Compound & Space group & System & Theory & Result & measured \\
\hline
NbPt3S8 & P-3m1 & +3.6% biaxial strain in the (0001) plane, other dimensions held & r2SCAN+D3(BJ) & mean distance to the nearest neighbour 2.439 Å; shortest distance from Pt to its first shell of neighbours 2.408 Å; longest distance from Pt to its first shell of neighbours 2.411 Å & - \\
Lu$_2$Si$_2$S$_7$ & C2/m & - & HSE06 & energy of formation -1.24 eV/atom & - \\
AlTlAgNaS$_4$ & I-4 & - & WC & hole mass (harmonic mean over directions) 1.217 m_e & - \\
CuTlO$_2$ & P6$_3$/mmc & biaxial ε$_∥$ = +1.5%, (0001) plane & SevenNet-l3i5 (machine-learned potential) & volume 16.3 Å³/atom & - \\
KZrTe2 & R3m & - & PBEsol & volume 30.1 Å³/atom & - \\
MoWY$_2$Si$_2$C & Cm & uniaxial [001] strain of -2% & r²SCAN & density of states within about 0.2 eV of the Fermi level 0.244 states/eV per atom; energy relative to the unstrained cell 3.829 meV/atom; uniaxial stress, positive in tension -3.411 GPa & - \\
cubic Laves phase Cr$_2$Ti & - & uniaxial [111] strain of +1.2% & PET-OMAD-S (machine-learned potential) & energy relative to the unstrained cell 0.756 meV/atom; uniaxial stress, positive in tension 1.655 GPa & - \\
HgPb$_3$S$_2$Se$_2$ & R3m & - & PET-MAD-S 1.6 (machine-learned potential) & energy of formation -0.54 eV/atom & - \\
RhMgSi$_2$ & P2$_1$/m & - & PBEsol & lattice constant a 3.754 Å; lattice constant b 3.681 Å; lattice constant c 9.253 Å; density 4.803 g/cm³; mean distance to the nearest neighbour 2.488 Å; β of the conventional cell 97.34 ° & - \\
hexagonal zinc telluride & P6$_3$mc & - & r²SCAN & volume 28.6 Å³/atom & volume = 27.59 Å³/atom (diffraction) \\
CoFeTiGe & F-43m & in the CrFeCoGe lattice & PBEsol & elastic constant C12 245.4 GPa; elastic constant C44 143.4 GPa; largest spin moment on one atom 0.594 μB; Poisson's ratio (Hill average) 0.346; longitudinal speed of sound in a polycrystal 6.849 km/s; transverse speed of sound in a polycrystal 3.322 km/s & - \\
Nb$_3$TiS$_6$Se$_2$ & R-3m & - & HSE06 & calculated band gap 0.00 eV & - \\
germanium tetrafluoride & C2/c & - & PET-MAD-S 1.6+D3(BJ) (machine-learned potential) & volume 13.8 Å³/atom & GeF4 (I-43m): volume = 16.50 Å³/atom (diffraction) \\
Na3Mn2AsO6 & C2/m & - & HSE06 & energy of formation -1.75 eV/atom & - \\
ordered Cs$_{0.5}$K$_{0.5}$O$_4$Br$_{0.5}$Cl$_{0.5}$ & R3m & - & LDA & calculated band gap 3.16 eV & - \\
RbMg4Sb3 & P4/mmm & +0.5% uniaxial strain along [001] & PBEsol & volume 30.5 Å³/atom & - \\
CdNiF$_6$ & R-3 & uniaxial [0001] strain of -1% & PBEsol & hole mass (harmonic mean over directions) 4.199 m_e; energy relative to the unstrained cell 0.204 meV/atom; uniaxial stress, positive in tension -0.471 GPa & - \\
MoSn2S4Se2 & P-3m1 & - & LDA & density of states within about 0.2 eV of the Fermi level 0.293 states/eV per atom & - \\
Co$_2$Nb & P6$_3$/mmc & biaxial ε$_∥$ = -1.5%, (10-10) plane & PBEsol & density of states within about 0.4 eV of the Fermi level 1.422 states/eV per atom; spin polarisation near the Fermi level -5.94 %; largest spin moment on one atom 0.591 μB; energy relative to the unstrained cell 8.251 meV/atom; mean in-plane stress, positive in tension -7.464 GPa & - \\
ordered PtSe$_{1.75}$Te$_{0.25}$ & P3m1 & - & HSEsol & density of states within about 0.4 eV of the Fermi level 0.204 states/eV per atom & - \\
Pt$_4$Mg$_2$B & Cmmm & P = 6 GPa & vdW-DF3-opt1 & density of states within about 0.2 eV of the Fermi level 0.292 states/eV per atom & - \\
Ru$_3$Mo$_3$Nb$_2$ & Cmmm & - & PET-OMat-S (machine-learned potential) & volume 15.7 Å³/atom & - \\
Pd2Pt2Cu & Cmcm & - & HSE06 & volume 14.4 Å³/atom & - \\
TiHf$_2$Se$_6$ & C2/m & uniaxial [010] strain of +1% & LDA & density of states within about 0.2 eV of the Fermi level 0.113 states/eV per atom & - \\